rhombohedral Al4C3 [R-3m]
functional: r²SCANh
calculated largest energy gap near the Fermi level: 2.239 eV
calculated ε(lowest unoccupied) − ε(highest occupied): 2.239 eV
lab value: band gap = 3.0 eV (approximate value)

delafossite PdCoO$_{2}$, (11$\bar{2}$0) surface, film thickness 8.6 Å
functional: GGA-PBEsol
remark: doubtful: it includes the strain energy of another functional's geometry
γ$_{surf}$: 1.75 J m-2

Li$_{2}$GeO$_{3}$ (lithium metagermanate) [Cmc2$_{1}$, orthorhombic], (100) surface, film thickness 4.8 Å
functional: GGA-PBEsol
mean distance to the closest neighbouring atom: 1.791 Å
height difference between the highest and lowest nuclei in the film: 3.110 Å
shortest nearest-neighbor distance: 1.721 Å

LaLuO$_{3}$ (lanthanum lutetium oxide) [P3m1, trigonal]
functional: GGA-PBE
remark: doubtful
m$_{e}$*: 1.30 m_e

zinc-blende gallium(III) nitride [F$\bar{4}$3m, cubic], (110) surface, film thickness 9.7 Å
functional: DFT-LDA
valence band maximum below the vacuum level: 6.01 eV
lab value: GaN (P63mc): ionisation energy = 7.5 eV (p-type; sum of electron affinity and band gap)

In$_{6}$PAs$_{5}$ [Cm, monoclinic], neutral point defect $\mathrm{V_{As}}$ (site 5 of 5), 36-atom simulation cell
functional: r2SCAN meta-GGA
calculated largest energy gap near the Fermi level: 0.461 eV
calculated ε(lowest unoccupied) − ε(highest occupied): 0.000 eV

Ga2AlP2Sb, (11-20) film, about 8 Å thick (on the ordered crystal's own axes), with Bi for the outermost Sb
functional: RPBE
electron affinity (EA): 3.83 eV

Zr$_{2}$CN [P$\bar{3}$m1, trigonal]
functional: PET-MAD-S 1.6 (machine-learned potential)
volume per atom: 12.5 A^3/atom

Mn-Co compound MnCo$_{2}$ [P$\bar{3}$m1, trigonal], (0001) surface, film thickness 6.0 Å
functional: GGA-PBEsol
remark: doubtful
E$_{vac}$ − E$_{F}$: 4.93 eV

Ti-Au compound TiAu, thin (110)-oriented layer, around 7 angstroms thick, outermost gold swapped out for copper
functional: GGA-PBEsol
density of states within about 0.2 eV of the Fermi energy: 1.125 states/eV per atom
spin polarisation in the vicinity of the Fermi level: 11.80 %
maximum site-projected spin moment: 0.739 Bohr magnetons

MoAs [P63/mmc], neutral As vacancy, 32-atom cell, Mo-rich
functional: DFT-LDA
remark: doubtful: it includes the strain energy of another functional's geometry
E$_{f}$: 2.89 eV

cadmium tin fluoride CdSnF$_{6}$ [R$\bar{3}$, rhombohedral], ε$_{biaxial}$ = +3%, strain plane (0001)
functional: GGA-PBE
lattice parameter a: 5.812 Å
cell parameter along the c axis: 14.47 Å
lab value: unstrained CdSnF6 (R-3): a = 5.37, c = 14.47 Å (diffraction)

Pt$_{4}$GeSi [C2/m, monoclinic]
functional: GGA-PBEsol
density of states within about 0.2 eV of the Fermi energy: 0.254 states/eV per atom

AlCl3 [No. 12], isolated sheet, 2 layers
functional: PBE+D3(BJ)
mean distance to the closest neighbouring atom: 2.332 Å
geometric thickness (center to center of the outermost atoms): 8.582 Å
mean spacing of neighbouring layers: 5.906 Å

GaAlSb2 [P-4m2]
functional: GGA-PBE
lattice parameter a: 4.399 Å
cell parameter along the c axis: 6.217 Å
density ρ: 4.697 g/cm3
mean distance to the closest neighbouring atom: 2.693 Å
mean separation ⟨d⟩ between antimony and its 4 closest neighbors: 2.693 Å

tin silicide Sn$_{3}$Si [P3m1, trigonal], (11$\bar{2}$0) surface, 6.6 Å film with H-terminated surfaces
functional: GGA-PBE
electron affinity (EA): 3.44 eV

InN (indium(III) nitride), thin (110)-oriented layer, around 8 angstroms thick, outermost indium swapped out for scandium
functional: GGA-PBEsol
electron affinity (EA): 3.60 eV

SnSi$_{3}$Ge$_{4}$ [R3m, rhombohedral], neutral point defect $\mathrm{V_{Ge}}$ (site 3 of 4), 32-atom simulation cell
functional: GGA-PBE
avg. 1NN radial relaxation around the defect (+ outward, − inward): -0.556 Å
maximum host-atom displacement: 2.280 Å

Zn$_{5}$S$_{4}$Te [I$\bar{4}$m2, tetragonal], (100) surface, film thickness 7.8 Å
functional: PET-OMat-S+D3(BJ) (machine-learned potential)
remark: doubtful: the cells may differ in a second way, such as a distortion that only some of them made, so their differences needn't come from the stated change
γ$_{surf}$: 0.57 J m-2

indium gallium antimonide InGaSb$_{2}$ [Pmn2$_{1}$, orthorhombic], (100) surface, film thickness 4.5 Å
functional: r2SCAN meta-GGA
mean distance to the closest neighbouring atom: 2.662 Å
height difference between the highest and lowest nuclei in the film: 2.943 Å
shortest nearest-neighbor distance: 2.608 Å

indium aluminum oxide InAlO$_{3}$ [P6$_{3}$/mmc, hexagonal], (10$\bar{1}$0) surface, film thickness 8.5 Å
functional: GGA-PBEsol
valence band maximum below the vacuum level: 5.77 eV

cobalt nickel boride CoNiB$_{2}$ [P2$_{1}$/m, monoclinic], (001) surface, film thickness 10.7 Å
functional: SevenNet-l3i5 (machine-learned potential)
γ$_{surf}$: 2.00 J m-2

SnS$_{2}$ (tin(IV) sulfide) [I$\bar{4}$2d, tetragonal], (110) surface, film thickness 12.2 Å
functional: GGA-PBEsol
valence band maximum below the vacuum level: 6.48 eV
lab value: SnS2 (P-3m1): ionisation energy = 6.44 eV (single crystal, 300 K, slight surface contamination, possible band bending, XPS)

Ti2AlN [Cmcm], neutral Ti vacancy, under -0.5% of biaxial strain in the (10-10) plane (on the ordered crystal's own axes), 32-atom cell
functional: GGA-PBEsol
avg. 1NN radial relaxation around the defect (+ outward, − inward): 0.064 Å
maximum host-atom displacement: 0.078 Å

Sn$_{3}$S$_{4}$Se$_{2}$ [Cm, monoclinic], freestanding sheet, 2 layers thick
functional: PET-OMat-S+D3(BJ) (machine-learned potential)
cleavage energy: 0.35 J m-2

tungsten molybdenum sulfide WMo$_{2}$S$_{6}$ [Cm, monoclinic]
functional: PBE+D3(BJ)
calculated largest energy gap near the Fermi level: 0.809 eV
calculated ε(lowest unoccupied) − ε(highest occupied): 0.809 eV

Ga$_{4}$AlP$_{2}$As$_{3}$ [R3m, rhombohedral]
functional: AM05
m$_{e}$*: 0.09 m_e

WC-type tantalum arsenide, neutral point defect $\mathrm{B_{i}}$, As-rich environment, 36 atoms per supercell
functional: SCAN
remark: doubtful: it includes the strain energy of another functional's geometry
E$_{f}$: 2.33 eV

scandium indium aluminum nitride Sc$_{2}$InAlN$_{4}$ [R$\bar{3}$m, rhombohedral], (11$\bar{2}$0) surface, film thickness 6.3 Å
functional: GGA-PBEsol
valence band maximum below the vacuum level: 4.20 eV

zinc-blende aluminum nitride, point defect $\mathrm{Se_{N}}$, 1 in every 16 substituted
functional: r2SCAN meta-GGA
calculated ε(lowest unoccupied) − ε(highest occupied): 0.000 eV

pyrite-type zinc diselenide
functional: HSE06@PBE
calculated band gap: 1.63 eV

MgZn [C2/m], (001) surface, 4.6 Å film
functional: PET-MAD-S 1.6 (machine-learned potential)
γ$_{surf}$: 0.91 J m-2